## Li2SbAsO6 (R-3), R-3 order with 0% unlike pairs
r2SCAN results
density: 4.924 g/cm³
mean distance to the nearest neighbour: 1.929 Å
lattice constant a: 5.009 Å
lattice constant c: 28.54 Å

## rock-salt BaO (Fm-3m)
HSE06@PBE results
computed band gap: 3.52 eV
measured: band gap 4.0 eV (rocksalt)

## In2AlAs3 (indium aluminum arsenide) (I-4m2)
PBE results
volume: 27.4 Å³ per atom

## ordered Sc0.4In0.4Al0.2N (I4mm)
PBEsol results
remark: doubtful: it includes the strain energy of another functional's geometry
formation energy: -0.95 eV per atom

## VHf2TaO8 (vanadium hafnium tantalum oxide) (Cmm2)
LAK results
net magnetic moment: 0.17 μB per atom

## cubic SrTiO3, biaxially strained by +1.6% in the (001) plane
LDA results
remark: without LO-TO splitting
highest zone-center phonon frequency: 562 cm⁻¹
measured: unstrained SrTiO3 (cubic perovskite, Pm-3m): highest zone-centre phonon 544 cm⁻¹ (single crystal, 300 K, infrared ellipsometry)

## beta-Li3AsO4
r2SCAN+D4 results
hole mass (harmonic mean over directions): 3.040 m_e

## LiLaCdSb2 (lithium lanthanum cadmium antimonide) (Pmmm), under 5 GPa
LDA results
density of states within about 0.2 eV of the Fermi level: 0.371 states/eV per atom

## ordered MgS0.5Se0.5 (R3m), under 3 GPa
HSE06@PBE results
computed band gap: 3.78 eV

## TaMoW2 (F-43m)
rev-vdW-DF2 results
lowest optical phonon at the zone centre (negative if imaginary): 170.3 cm⁻¹

## rock-salt RbI (Fm-3m)
LDA results
computed band gap: 3.74 eV
measured: band gap 6.1 eV (rocksalt)

## wurtzite ZnS (P6_3mc), (0001)-plane biaxial strain: +2%, cell clamped out of plane
PBE results
energy relative to the unstrained cell: 6.919 meV/atom
mean in-plane stress, positive in tension: 3.103 GPa

## In7P6As (Cm)
PBE results
mean electron effective mass: 0.05 electron masses

## intermetallic Co3NiCu3Zn (P-6m2), under 2 GPa
r2SCAN results
net magnetic moment: 0.70 μB per atom

## ordered Hf0.5Zr0.5O2 (Pc), -0.5% uniaxial deformation along [100]
PBE0@PBE results
computed band gap: 6.43 eV

## PbSn3O4, sheet, +2.4% uniaxial strain along a shortest lattice vector, other dimensions held
HSE06@PBE results
computed smallest direct gap: 3.590 eV

## ordered Hf0.5Ti0.5O2 (R-3m)
PBE results
computed band gap: 1.51 eV
measured: Hf0.5Ti0.5O2 (orthorhombic, Pbcn): optical gap 3.42 eV (film, annealed, indirect allowed transition, XPS Hf:Ti 0.38:0.62, optical absorption)

## rock-salt NaBr, biaxially strained by +1.5% in the (111) plane
PET-MAD-S 1.6 (machine-learned potential) results
energy relative to the unstrained cell: 1.449 meV/atom
mean in-plane stress, positive in tension: 0.578 GPa

## Hf2ZrS6 (P-3m1), +1.5% uniaxial strain along [1-100]
PBE+D3(BJ) results
energy relative to the unstrained cell: 2.021 meV/atom
uniaxial stress, positive in tension: 1.980 GPa

## WZ AlAs, (10-10)-plane biaxial strain: -3%, cell clamped out of plane
SevenNet-l3i5+D3(BJ) (machine-learned potential) results
energy relative to the unstrained cell: 23.47 meV/atom
mean in-plane stress, positive in tension: -5.887 GPa

## SrLi4CTe (R3m), under 6 GPa
PBE results
remark: without LO-TO splitting
highest zone-center phonon frequency: 543 cm⁻¹

## ordered In0.5Ga0.25Al0.25As (R3m)
SevenNet-l3i5 (machine-learned potential) results
volume: 26.7 Å³ per atom

## ordered Mg0.75Zn0.25O (Cmmm)
PW91 results
computed band gap: 3.46 eV

## Li2PbSn (P4/mmm)
vdW-DF-cx results
remark: doubtful: the k-mesh, or the interpolation on it, may be too coarse
density of states within about 0.2 eV of the Fermi level: 0.393 states/eV per atom
mean Fermi velocity: 10.02 10⁵ m/s

## intermetallic LiCu (Pm-3m)
MACE-MPA-0 (machine-learned potential) results
elastic constant C11: 36.32 GPa
elastic constant C12: 52.76 GPa
elastic constant C44: 42.37 GPa

## MgCr2O4 (I41/amd)
rigid-ion Morse (force field) results
remark: doubtful
volume: 10.6 Å³ per atom
measured: volume 10.31 Å³/atom (diffraction)

## PdSeO4 (C2/c)
PBE0@PBE results
computed smallest direct gap: 4.051 eV

## InGa4YN6 (Cm)
PET-OMAD-S (machine-learned potential) results
formation energy: -0.60 eV per atom

## In3GaN4 (P3m1)
SCAN results
remark: doubtful: the gap is so narrow that the bands may be crossed or inverted
computed smallest direct gap: 0.102 eV

## WMoCuAl5 (P4/mmm), -1.5% biaxial strain in the (110) plane
PBE results
remark: doubtful
density of states within about 0.2 eV of the Fermi level: 0.125 states/eV per atom

## FeCoF4 (iron cobalt fluoride) (Cmmm)
PBE results
lowest optical phonon at the zone centre (negative if imaginary): 73.40 cm⁻¹

## intermetallic Ru7Ni3 (Amm2)
PBE results
density of states within about 0.2 eV of the Fermi level: 1.171 states/eV per atom